Simulation summary

With HSE06+D3, we obtain for Al incorporated on the Ga sublattice (Al_Ga) in rhombohedral GaS (space group R-3m) (dopant: Al, 7.14%) a calculated largest E_g near the Fermi energy of 2.570 eV and a calculated occupied-unoccupied gap of 2.570 eV. Experimentally, GaS (3-layer polytype, R-3m) has a band gap of 2.55 eV (film, room-temperature photoluminescence). Calculations on Zn substituting for Al (site 1 of 2) in Al2TaNbO8 (space group Cm) (1 in 8) with DD-r2SCANH yield a calculated largest E_g near the Fermi energy of 3.924 eV, a calculated occupied-unoccupied gap of 2.311 eV, a net spin magnetisation per cell of 1 Bohr magnetons and a maximum site-projected spin moment of 0.525 Bohr magnetons. Calculations on Zn substituting for Cu (site 2 of 3) in Ag3Cu3P2S8 (space group P1) (1 in 6) with DD-r2SCANH (remark: doubtful) yield a calculated largest E_g near the Fermi energy of 1.202 eV. In experiments on undoped Ag1.5Cu1.5PS4 (alloy, Pmn21), the band gap is 2.37 eV (diffuse reflectance). With DFT-PBEsol, we obtain for Sc incorporated on the Cd sublattice (Sc_Cd) in chalcopyrite CdSiAs2 (1 out of 8) (remark: doubtful: the moment doesn't fit the electron count, so bands are partly filled on this k-mesh) a calculated largest E_g near the Fermi energy of 0.816 eV and a calculated occupied-unoccupied gap of 0.000 eV. When undoped CdSiAs2 (I-42d) is measured, the band gap is 1.55 eV.